Computed values

Cr₃Mn₃Ir₂ (P6̄m2) by SevenNet-l3i5 (machine-learned potential) -> mean atomic volume 12.1 Å3/atom
BaSr2Nb3O9 (P4/mmm) by SevenNet-0 (machine-learned potential) -> mean atomic volume 13.9 Å3/atom
In₂Ga₂AsSb₃ (R3m) by MACE-MPA-0+D3(BJ) (machine-learned potential) -> mean atomic volume 30.2 Å3/atom
IrCoNiSi₆ (Imm2) by PET-OMat-S (machine-learned potential) -> mean atomic volume 13.9 Å3/atom
TaCoSi₂ (Pmmm) by PBE (remark: doubtful: it relaxed to a cell whose proportions differ from the given one's by over 8%) -> mean atomic volume 13.4 Å3/atom
GeSi₃ (P3m1), ε_biax = -1% in the (101̄0) plane by PBE -> mean atomic volume 20.9 Å3/atom
HfTi2NiSi4 (Pm), +1.5% biaxial strain in the (100) plane by r2SCAN -> mean atomic volume 15.5 Å3/atom
Hf₆VSiC₄ (P6̄m2) by PBEsol -> mean atomic volume 14.5 Å3/atom
ZrTi₂N₃ (Immm) by MACE-MPA-0 (machine-learned potential) -> mean atomic volume 10.6 Å3/atom
AuAg₉In₂ (Cmmm), ε_[100] = +1.6%, uniaxial by r2SCAN -> mean atomic volume 18.1 Å3/atom
MnSbSe₂I (C2/m), in the ferromagnetic phase by LDA -> mean atomic volume 25.5 Å3/atom [expt.: MnSbSe2I (C2/m): volume = 27.15 Å³/atom (153 K, diffraction)]
KLaTi₂O₆ (Fm3̄m) by SevenNet-0 (machine-learned potential) (remark: doubtful: the cells may differ in a second way, such as a distortion that only some of them made, so their differences needn't come from the stated change) -> mean atomic volume 12.2 Å3/atom